Crystal & Symmetry & System & Functional & Remark & Result & expt. \\
\hline
ordered Cd₀.₅Hg₀.₂₅Zn₀.₂₅Te & R3m, rhombohedral & Al_{Hg} defect, 1 in 4 & HSE06 & - & calculated largest eigenvalue gap in the neighborhood of the Fermi level 1.077 eV; calculated electronic gap between occupied and empty levels 0.000 eV & - \\
ordered In₀.₅Al₁.₅BAs₃ & P1, triclinic & Hg_{B} defect (site 1 of 2), 1 in 4 & HSE06 & - & calculated largest eigenvalue gap in the neighborhood of the Fermi level 0.653 eV; calculated electronic gap between occupied and empty levels 0.000 eV & - \\
Cu₂Ba₃Cs₂Sb₂S₁₀ & P1̄, triclinic & Ge_{Sb} defect, 1 in 4 & M05-2X & doubtful & calculated largest eigenvalue gap in the neighborhood of the Fermi level 3.098 eV; calculated electronic gap between occupied and empty levels 3.098 eV & - \\
Hg₂Sb₂O₇ & Fd3̄m, cubic & - & HSE06 & - & calculated largest eigenvalue gap in the neighborhood of the Fermi level 1.546 eV; calculated electronic gap between occupied and empty levels 1.546 eV & - \\
Li₃HTeO₄ & P2₁/m, monoclinic & Pb_{Li} defect (site 1 of 2), 1 in 12 & HSE06+D3(BJ) & - & calculated largest eigenvalue gap in the neighborhood of the Fermi level 2.777 eV; calculated electronic gap between occupied and empty levels 0.000 eV & - \\
RhScLiSb & F4̄3m, cubic & - & PBEsol & - & calculated largest eigenvalue gap in the neighborhood of the Fermi level 0.949 eV; calculated electronic gap between occupied and empty levels 0.949 eV & - \\
BaLaAgS3 & Cmcm & - & HSE06 & - & calculated largest eigenvalue gap in the neighborhood of the Fermi level 2.694 eV; calculated electronic gap between occupied and empty levels 2.694 eV & - \\
YAG (Y3Al5O12) & Ia-3d & - & DD-RSH-CAM & - & calculated largest eigenvalue gap in the neighborhood of the Fermi level 8.264 eV; calculated electronic gap between occupied and empty levels 8.264 eV & band gap = 6.5 eV \\
KCuC2 & P42/mmc & Rb substituting for K, 1 in 8 & HSE06 & - & calculated largest eigenvalue gap in the neighborhood of the Fermi level 3.134 eV; calculated electronic gap between occupied and empty levels 3.134 eV & - \\
NaScBi2O6 & R3 & Te substituting for Bi (site 1 of 2), 7.14% Te & HSE06 & - & calculated largest eigenvalue gap in the neighborhood of the Fermi level 1.607 eV; calculated electronic gap between occupied and empty levels 0.000 eV & - \\
Föppl-structure LiO & - & Br_{Li} defect (site 2 of 2), 1 in 16 & DD-RSH-CAM & - & calculated largest eigenvalue gap in the neighborhood of the Fermi level 5.686 eV; calculated electronic gap between occupied and empty levels 5.686 eV & undoped LiO (P63/mmc): optical gap = 3.0 eV (powder, 295 K, UV/Vis diffuse reflectance) \\
Rb2HgGeSe4 & I-4 & - & HSE06 & - & calculated largest eigenvalue gap in the neighborhood of the Fermi level 1.929 eV; calculated electronic gap between occupied and empty levels 1.929 eV & - \\
cubic SnO₂ & Pa3̄, cubic & Ta_{Sn} defect, 1 in 8 & vdW-DF-C09 & - & calculated largest eigenvalue gap in the neighborhood of the Fermi level 0.677 eV; calculated electronic gap between occupied and empty levels 0.000 eV & undoped SnO2 (rutile, P42/mnm): band gap = 3.7 eV (0 K) \\
Bi₂LaO₄I & P4/mmm, tetragonal & Mg_{Bi} defect, 1 in 8 & LDA & - & calculated largest eigenvalue gap in the neighborhood of the Fermi level 1.345 eV; calculated electronic gap between occupied and empty levels 0.000 eV & - \\
AuAgFr₂Cl₆ & I4/mmm, tetragonal & Agᵢ[0] defect, 30-atom cell & HSE06 & doubtful: the moment doesn't fit the electron count, so bands are partly filled on this k-mesh & calculated largest eigenvalue gap in the neighborhood of the Fermi level 1.707 eV; calculated electronic gap between occupied and empty levels 0.000 eV; M_tot per cell 0.591 μ_B; largest atomic spin magnetic moment 0.167 μ_B & - \\
AlCuMg₂Se₄ & I4̄2m, tetragonal & - & evGW@r2SCAN & - & calculated largest eigenvalue gap in the neighborhood of the Fermi level 2.708 eV; calculated electronic gap between occupied and empty levels 2.708 eV & - \\
SbTe & P-3m1 & - & MN15 & doubtful & calculated largest eigenvalue gap in the neighborhood of the Fermi level 0.785 eV; calculated electronic gap between occupied and empty levels 0.785 eV & - \\
Ga₂B₄As₃Sb₃ & P3m1, trigonal & - & HSEsol & - & calculated largest eigenvalue gap in the neighborhood of the Fermi level 0.868 eV; calculated electronic gap between occupied and empty levels 0.868 eV & - \\
Cd₄Mg₂S₃Se₃ & P3m1, trigonal & - & M06-SX & - & calculated largest eigenvalue gap in the neighborhood of the Fermi level 2.140 eV; calculated electronic gap between occupied and empty levels 2.140 eV & - \\
Sc₃LaO₆ & R3, rhombohedral & V_{Sc}[0] defect (site 1 of 3), 40-atom cell & HISS & - & calculated largest eigenvalue gap in the neighborhood of the Fermi level 3.529 eV; calculated electronic gap between occupied and empty levels 2.852 eV; M_tot per cell 3 μ_B; largest atomic spin magnetic moment 0.722 μ_B & - \\
Ba2BiTaO6 & R-3 & - & LDA & - & calculated largest eigenvalue gap in the neighborhood of the Fermi level 2.437 eV; calculated electronic gap between occupied and empty levels 2.437 eV & Ba2BiTaO6 (R-3): band gap = 3.2 eV (film, 40 nm, optical absorption) \\
HfSe₃ & P2₁/m, monoclinic & C_{Se} defect (site 1 of 3), 1 in 24 & PBEsol0 & - & calculated largest eigenvalue gap in the neighborhood of the Fermi level 1.547 eV; calculated electronic gap between occupied and empty levels 1.547 eV & undoped HfSe3 (ZrSe3 type, P21/m): optical gap = 1.02 eV (diffuse reflectance spectroscopy) \\
GeSi₅ & C2, monoclinic & P_{Ge} defect, 1 in 8 & r2SCAN & - & calculated largest eigenvalue gap in the neighborhood of the Fermi level 0.610 eV; calculated electronic gap between occupied and empty levels 0.000 eV & - \\
ordered Cd₀.₅Zn₀.₅Se₀.₇₅Te₀.₂₅ & C2, monoclinic & Ga_{Zn} defect, 12.5% Ga & LDA & - & calculated largest eigenvalue gap in the neighborhood of the Fermi level 0.367 eV; calculated electronic gap between occupied and empty levels 0.000 eV & - \\
La2NiRuO6 & P21/c & Sb substituting for Ni, 1 in 4 & PBE0 & - & calculated largest eigenvalue gap in the neighborhood of the Fermi level 1.053 eV; M_tot per cell 11 μ_B; largest atomic spin magnetic moment 1.738 μ_B & - \\
SnBi₂CaO₆ & R3, rhombohedral & - & DD-r2SCANH & - & calculated largest eigenvalue gap in the neighborhood of the Fermi level 4.891 eV; calculated electronic gap between occupied and empty levels 4.891 eV & - \\
BaS₃ & Aea2, orthorhombic & - & PBEsol & - & calculated largest eigenvalue gap in the neighborhood of the Fermi level 0.963 eV; calculated electronic gap between occupied and empty levels 0.963 eV & BaS3 (P-421m): band gap = 2.51 eV (nanostructure, diffuse reflectance) \\
Rb₄HCl₃ & Cmmm, orthorhombic & - & r2SCAN & - & calculated largest eigenvalue gap in the neighborhood of the Fermi level 4.116 eV; calculated electronic gap between occupied and empty levels 4.116 eV & - \\
RuLi₄H₆ & R3̄c, rhombohedral & Ru_{Li}[0] defect (8-fold site), 44-atom cell & r2SCAN & - & calculated largest eigenvalue gap in the neighborhood of the Fermi level 0.502 eV; calculated electronic gap between occupied and empty levels 0.308 eV & - \\
TlSbSe₂ & P1, triclinic & As_{Se} defect (site 1 of 8), 1 in 16 & PBEsol & - & calculated largest eigenvalue gap in the neighborhood of the Fermi level 0.293 eV; calculated electronic gap between occupied and empty levels 0.000 eV & undoped TlSbSe2 (monoclinic, P21): band gap = 0.82 eV (single crystal) \\
KSO4 & P-1 & neutral O vacancy (site 3 of 4), 24-atom cell & PBEsol & - & calculated largest eigenvalue gap in the neighborhood of the Fermi level 3.316 eV; calculated electronic gap between occupied and empty levels 3.316 eV & - \\
AsS₂ & P2₁, monoclinic & - & r2SCAN & - & calculated largest eigenvalue gap in the neighborhood of the Fermi level 1.454 eV; calculated electronic gap between occupied and empty levels 1.454 eV & - \\